Calculations on Ru$_3$IrCo$_3$ (P3m1) (-1% strain applied along the [0001] axis) with PBE yield a magnetic moment of 0.6 μB per atom. With revPBE+D3(BJ), we obtain for HgO (P3$_2$21) an energy relative to the Pnma structure of 1.06 meV/atom. Experiment gives PbTe (Fm-3m) a shear modulus of 21.1 GPa (300 K, from measured sound speeds, ultrasonic pulse-echo), a Young's modulus of 58 GPa, a C11 of 104 GPa (rock salt, 300 K), a C12 of 7 GPa (single crystal, 300 K), a C44 of 13.43 GPa (single crystal, 303.2 K) and a Poisson's ratio of 0.28 (rock salt, ultrasonic sound velocity). Calculations on rock-salt PbTe with PET-OMat-S (machine-learned potential) yield a shear modulus (Hill average) of 17.64 GPa, a Young's modulus (Hill average) of 45.69 GPa, an elastic constant C11 of 89.98 GPa, an elastic constant C12 of 10.73 GPa, an elastic constant C44 of 9.54 GPa and a Poisson's ratio (Hill average) of 0.295. Calculations on Ti$_2$Pt$_3$Se$_{10}$ (P$\bar{3}$m1) (+1.2% (0001) biaxial strain) with PBE+D3(BJ) yield a volume of 21 Å³ per atom. With Stillinger-Weber (force field), we obtain for ordered Cd$_{0.5}$Hg$_{0.5}$Te (P3m1) a volume of 34 Å³ per atom. With PBE+D3(BJ), we obtain for In3GaSe2S2 (P3m1) (at 6 GPa) a lowest optical phonon at the zone centre (negative if imaginary) of 33.36 cm⁻¹. Calculations on Zn$_2$HfGeO$_6$ (R3) with HSE06@PBE yield a theoretical smallest direct gap of 4.634 eV. With PBE, we obtain for delta-MoN (P63mc) (-3.6% biaxial strain in the (0001) plane) a density of states within about 0.4 eV of the Fermi level of 0.464 states/eV per atom, an energy relative to the unstrained cell of 53.74 meV/atom and a mean in-plane stress, positive in tension of -24.36 GPa. Calculations on ordered InP$_{0.8}$As$_{0.2}$ (R3m) with PBE yield a lattice constant a of 4.246 Å, a lattice constant c of 52.01 Å, a density of 4.743 g/cm³, a mean distance to the nearest neighbour of 2.588 Å, a shortest distance from In to its first shell of neighbours of 2.579 Å and a longest distance from In to its first shell of neighbours of 2.670 Å. Calculations on IrPd2Ni5Si8 (Pm) (+0.75% uniaxial strain along [100]) with PET-OMAD-S (machine-learned potential) yield a volume of 13 Å³ per atom. With PET-OMat-S (machine-learned potential), we obtain for SbVC2 (P63mc) (remark: without LO-TO splitting) a highest zone-center phonon of 617 cm⁻¹. With r²SCAN+rVV10, we obtain for Ge$_2$SbInTe$_5$ (P3m1) (ordered P3m1 structure with 40% unlike-atom pairs) a density of states within about 0.4 eV of the Fermi level of 0.228 states/eV per atom and an energy relative to the P3m1 order with 20% unlike pairs of 2.500 meV/atom.